DFT results

Mg2Pd3Bi in C2/m, monoclinic by DFT (PBEsol) -> cell volume per atom 17.2 Å3/atom
Ti5Co4Al in P4/mmm, tetragonal by EAM (force field) (remark: doubtful: it relaxed to a cell whose proportions differ from the given one's by over 8%) -> cell volume per atom 14.8 Å3/atom
Y4Zn4AlPb in P4/m, tetragonal by PET-OMat-S (machine-learned potential) -> cell volume per atom 22.7 Å3/atom
AuSn4 in I41/a, tetragonal by DFT-LDA -> cell volume per atom 24.9 Å3/atom [observed: AuSn4 (Aea2): volume 24.84 Å³/atom (diffraction)]